{"compound": "V2GeC MAX phase", "method": "vdW-DF-cx", "remark": "the same as without the splitting, since it is a metal in vdW-DF-cx", "frequency of the highest optical mode at Γ with LO–TO splitting [cm-1]": 690}
{"compound": "α-W2YbKO8", "method": "DFT (r2SCAN)", "volume [Å^3/atom]": 12.9}
{"compound": "monoclinic Al6BeO10", "space_group": "P21/c, No. 14", "method": "optB88-vdW", "volume [Å^3/atom]": 8.8}
{"compound": "orthorhombic KInTe2O6", "space_group": "Pnma, No. 62", "observed": "a = 13.304, b = 5.834, c = 8.251 Å (298 K, diffraction, on the paper's own axes)", "method": "r2SCAN+D3", "unit-cell edge length a [Å]": 13.237, "lattice parameter b [Å]": 5.849, "cell parameter along the c axis [Å]": 8.146}
{"compound": "rock-salt CeS", "observed": "ordered moment 0.57 μB (cubic, for Ce, 4.2 K)", "method": "rVV10", "spin moment per Ce atom [μB]": 0.68}
{"compound": "V2C", "space_group": "Pbcn", "observed": "volume 10.99 Å³/atom (diffraction)", "method": "DFT (PBEsol)", "volume [Å^3/atom]": 10.6}
{"compound": "hexagonal Bi3TeO9B", "space_group": "P63, No. 173", "system": "structure from r2SCAN relaxation", "method": "B3LYP", "calculated band gap [eV]": 4.46}
{"compound": "half-Heusler BiPtLu", "method": "RPBE", "formation energy [eV/atom]": -0.95}
{"compound": "tetragonal Cu3Ba2O4Cl2", "space_group": "I4/mmm, No. 139", "observed": "ordered moment 0.61 μB (for Cu, 5 K, neutron powder diffraction)", "method": "r2SCAN+rVV10", "spin moment per Cu atom [μB]": 0.63}
{"compound": "Er", "space_group": "P63/mmc", "observed": "shear modulus 29.6 GPa (low reliability), Young's modulus 69.9 GPa (hexagonal), Poisson's ratio 0.238 (derived from other measured elastic data), C11 84.1 GPa (295 K, measured values compiled by Hearmon), C12 29.4 GPa (295 K, measured values compiled by Hearmon), C13 22.6 GPa (hexagonal, single crystal, 298 K)", "method": "r2SCANh", "remark": "perhaps far from converged in the k-mesh", "polycrystalline shear modulus G [GPa]": 35.3, "orientation-averaged Young's modulus [GPa]": 84.1, "polycrystalline Poisson's ratio ν": 0.191, "elastic constant C11 [GPa]": 96.5, "elastic constant C12 [GPa]": 31.3, "elastic constant C13 [GPa]": 14.2}
{"compound": "trigonal Bi4GeTe7", "space_group": "P-3m1, No. 164", "system": "structure from r2SCAN with the rVV10 vdW correction", "observed": "band gap 0.17 eV (layered, alternating Bi2Te3 quintuple and GeBi2Te4 septuple layers, PbBi4Te7 type, single crystal, 23 K, ARPES)", "method": "DD-RSH-CAM", "calculated direct gap E_g^dir [eV]": 0.79}
{"compound": "CeCoIn5", "space_group": "P4/mmm", "observed": "bulk modulus 78.2 GPa (tetragonal HoCoGa5 type, powder, 295 K, high-pressure x-ray diffraction)", "method": "BLYP", "bulk modulus B [GPa]": 49}
{"compound": "cubic WNiBa2O6", "space_group": "Fm-3m, No. 225", "method": "r2SCAN+D3", "remark": "in its own antiferromagnetic order", "net spin moment [μB per atom]": 0.00}
{"compound": "triclinic BaPdI4O12", "space_group": "P1, No. 1", "observed": "volume 16.60 Å³/atom (293 K, diffraction)", "method": "hybrid DFT (HSE06)", "volume [Å^3/atom]": 17.5}
{"compound": "Al2ZnO4 spinel", "system": "structure from r2SCAN relaxation", "method": "G0W0 and the Bethe-Salpeter equation, for the lowest exciton, which may be dark or indirect", "calculated optical gap [eV]": 6.77}
{"compound": "Heusler SnHfRu2", "method": "HSE06, corrected for spin-orbit coupling", "formation energy [eV/atom]": -0.88}